Computed values

1. Ni8MoV (No. 83), uniaxial ε_[100] = +1.6%, ε_⊥ = 0: AM05 density of states within about 0.2 eV of the Fermi level 1.200 states/eV per atom
2. RuCs2Cl2Br4 (No. 139): HSE06 hybrid DFT largest spin moment on one atom 1.679 μB
3. Li2Ta2SeO3 (P3m1): GGA-PBEsol (remark: without LO-TO splitting) highest zone-center phonon 629 cm-1
4. Cu4Zr6HfY (No. 107): HSE06 hybrid DFT density of states within about 0.4 eV of the Fermi level 0.465 states/eV per atom
5. Co2WAl2 (I4/mmm): GGA-PBEsol formation energy 0.3 eV/atom
6. Ti8SiGeC4S2 (No. 44), at p = 4 GPa: vdW-DF3-opt2 theoretical band gap 0.0 eV
7. 2H-tantalum diselenide, uniaxial strain ε = +1.2% along [1-100]: r2SCAN+D3(BJ) lattice constant c 12.96 Å, density 8.370 g/cm³, mean distance to the nearest neighbour 2.591 Å, shortest distance from Se to its first shell of neighbours 2.591 Å, longest distance from Se to its first shell of neighbours 2.603 Å, mean transverse strain -0.248 % [measured: unstrained TaSe2 (2H, P63/mmc): a = 3.434, c = 12.692 Å, density 8.66 g/cm³]
8. Fe3Mn (No. 123): GGA-PBEsol density of states within about 0.4 eV of the Fermi level 1.089 states/eV per atom, spin polarisation near the Fermi level 40.60 %, largest spin moment on one atom 2.314 μB, energy relative to the Fm-3m order -16.09 meV/atom
9. CdS (P3m1): HSE06 hybrid DFT theoretical smallest direct gap 2.136 eV [measured: CdS (P63mc): band gap 2.58 eV (at 1.3 K)]
10. HgCdMg3SeTe4 (No. 8): r2SCAN meta-GGA bulk modulus 40 GPa
11. Np2Te5 (No. 137): PET-OMat-S (machine-learned potential) formation energy -0.6 eV/atom
12. carbon disulfide (CS2) (No. 136), at p = 1.5 GPa: HSE06+D3 change in volume -21.28 %
13. Al12Cr (No. 204): AM05 volume 16 Å³/atom
14. AuAgNa2Te2 (No. 59): PET-OMat-S (machine-learned potential) energy relative to the P-6m2 order 2.523 meV/atom
15. CrPd2Zn6 (C2/m): MACE-MPA-0 (machine-learned potential) lowest optical phonon at the zone centre (negative if imaginary) 86.26 cm⁻¹
16. Zr3MnO8 (No. 166): rev-vdW-DF2 formation energy -3.1 eV/atom